Computed values

Crystal	Symmetry	System	experiment	Functional	Remark	Atomic volume [Å3/atom]
Ta2WV	#123	-	-	DFT (r2SCAN)	-	16
Mg3Pd3Zn2	#71	-	-	mBEEF	-	15
KRbNa2ZrTe4	#3	-	-	SevenNet-l3i5 (machine-learned potential)	-	46
In4P2BiSb	P3m1	-	-	DFT (PBEsol)	-	30
TiCr2SiC4	#156	-	-	BEEF-vdW	-	11
RhMg	#166	-	RhMg (Pm-3m): volume 14.88 Å³/atom (diffraction)	PET-OMAD-S (machine-learned potential)	-	15
MgMn3AuSn	R3m	-	-	hybrid DFT (HSE06)	not the ground state; doubtful	15
YTaSb	P4/nmm	-	-	PET-MAD-S 1.6 (machine-learned potential)	-	23
TiIrRhSn	I-4m2	-	-	DFT (r2SCAN)	-	16
Zn2InPN4	I-4	-	-	hybrid DFT (HSE06)	-	12
MgLaNO	#26	-	-	hybrid DFT (HSE06)	-	16
Pd2AgSn	#123	-	-	r2SCAN+rVV10	-	17
La4C3	#220	-	-	SevenNet-l3i5 (machine-learned potential)	-	21
ordered Mg0.2Hg0.8S0.2Te0.8	#119	+0.75% biaxial strain parallel to (001)	-	hybrid DFT (HSE06)	-	33
Cd3Se2Te	#156	+1.5% biaxial strain parallel to (0001)	-	DFT (PBEsol)	-	31
InAl5P6	#146	-	-	DFT (PBEsol)	-	21